Within HSE06, InSiS3 in R-3 is found to have a theoretical band gap of 2.2 eV.

Within r2SCAN, a neutral O vacancy in Ca2CoTaO6 in P21/c (O-rich) is found to have an energy of formation of 4.8 eV.

Within r2SCAN, Ni3SiP12 in R-3 is found to have a ΔEf of -0.3 eV/atom.

Ba2(BO3)Br in P-3m1 was studied in r2SCAN+rVV10, where its shear modulus μ equals 23 GPa and its Young's modulus E equals 60 GPa.

Within r2SCAN+rVV10, orthorhombic Ge2BrF3 in No. 19 is found to have a theoretical band gap of 3.8 eV.

Within G0W0 with the Bethe-Salpeter equation (from r2SCAN), zircon-type VBiO4 is found to have a theoretical G0W0+BSE optical gap of 3.69 eV, a G0W0-BSE energy of the first direct exciton of 3.70 eV and a theoretical exciton binding energy Eb accounted for in the optical band gap of 0.46 eV.

The (11-21) surface of LiCu3AlSbO6 in P312 was studied in r2SCAN (remark: may be polar), where its surface energy γ equals 1.2 J m-2.

Within r2SCAN, tetragonal CdCaRb2F6 in No. 87 is found to have an atomic volume of 17 Å³ per atom.

Within r2SCAN+rVV10, rhombohedral Nb2SnBiS4 in No. 166 is found to have a theoretical density of 6.24 g/cm³, a decomposition energy (negative if stable) of 42 meV/atom, an E_coh per atom of 4.94 eV/atom and a Fermi-level density of states of 0.34 per eV per atom.

trigonal BaLiTeI in No. 164 was studied in r2SCAN+rVV10, where its electron band mass equals 0.66 m₀.

orthorhombic BeK2S2 in No. 72 was studied in r2SCAN, where its atomic volume equals 24 Å³ per atom.

In the lab, Ba2As (I4/mmm) shows a volume of 38.07 Å³/atom (diffraction). rhombohedral Ba2As in No. 160 was studied in r2SCAN+rVV10, where its atomic volume equals 50 Å³ per atom.

Within r2SCAN+rVV10, trigonal Cu9Na in No. 147 is found to have a theoretical density of 6.73 g/cm³, a decomposition energy (negative if stable) of 65 meV/atom, an E_coh per atom of 3.77 eV/atom and a Fermi-level density of states of 0.30 per eV per atom.

W2Ni3Si in P63/mmc was studied in r2SCAN, where its atomic volume equals 12 Å³ per atom.

monoclinic Ge11RuSi12O48 in No. 5 was studied in HSE06, where its theoretical band-gap energy (incl. SOC) equals 3.02 eV.

A (001)-oriented surface of triclinic Sb3AsS4Br4 in No. 1 was studied in r2SCAN+rVV10, where its surface energy γ equals 0.3 J m-2.